| formula | symmetry | system | theory | remark | result | lab value |
|---|---|---|---|---|---|---|
| Ti2TaCo3 | P4/mmm, no. 123 | - | r2SCAN | - | density of states within about 0.4 eV of the Fermi level 0.937 states/eV per atom | - |
| La3NbO7 | Cmcm, no. 63 | - | r2SCAN | - | volume 15 Å³ per atom | volume 15.01 Å³/atom (diffraction) |
| Tl3TaS3Se | R3m | Hg substituting for Tl, 1 in 12 | HSE06 | - | lattice constant a 10.97 Å; lattice constant c 7.014 Å; change in volume per atom -0.695 % | - |
| tripotassium hydrogen diselenate | C2/m, no. 12 | - | PBEsol | doubtful | hole mass (harmonic mean over directions) 3.441 m_e | - |
| FeCoGaSi | F-43m | neutral Ga vacancy, 32-atom cell | WC | - | density of states within about 0.4 eV of the Fermi level 0.430 states/eV per atom | - |
| WMnFeAl | F-43m, no. 216 | - | r2SCAN | - | bulk modulus 265 GPa | - |
| BaMg2AgGe | I4mm, no. 107 | - | TPSS | - | density of states within about 0.4 eV of the Fermi level 0.453 states/eV per atom | - |
| La2Au | Pnma | Ni substituting for Au, 1 in 8 | HISS | - | density of states within about 0.4 eV of the Fermi level 0.729 states/eV per atom | - |